Formula; Symmetry; System; Method; Remark; Cell volume per atom [Å3/atom]; observed
WMoS2Te2; P3m1; -; optB88-vdW; -; 22.5; -
KLaTi2O6; P4/mmm; (100)-plane biaxial strain: -1.5%; PET-OMat-S (machine-learned potential); -; 12.0; -
WMo2ReSe8; Pmm2; -; DFT (LDA); -; 19.4; -
ordered Si0.5Sn0.5; R3m; -; DFT-PBE; -; 27.7; -
NiCu2; Fm-3m; -; LAK; -; 14.1; -
NiCo2Ge2; P3m1; -; DFT (LDA); -; 12.2; -
Pt3NiAl4; R3; (0001)-plane biaxial strain: +2.4%; MACE-MPA-0 (machine-learned potential); -; 14.6; -
SrCoOS; Pmmm; pressurized to 2 GPa; PET-OMat-S (machine-learned potential); doubtful: it relaxed to a cell whose proportions differ from the given one's by over 8%; 18.3; -
scandium tantalate; Cmmm; -; MACE-MPA-0 (machine-learned potential); -; 12.2; -
Si2CGe; P-6m2; pressurized to 3 GPa; rVV10; -; 19.4; -
cadmium telluride; -; -; DFT (LDA); -; 33.6; volume 34.01 Å³/atom (diffraction)
Mo4S3Te5; Pm; +3% biaxial strain in the (001) plane; PBE+D3(BJ); -; 22.8; -
ordered Hf0.5Ti1.5NbN3; P3m1; -; MACE-MPA-0 (machine-learned potential); -; 10.4; -
ThBiTe; P4/nmm; -; PET-OMat-S (machine-learned potential); -; 31.5; -
TaWS2Se2; P3m1; -; DFT (LDA); -; 19.0; -
CaMgS2; R-3m; -; DFT-PBE; -; 20.5; -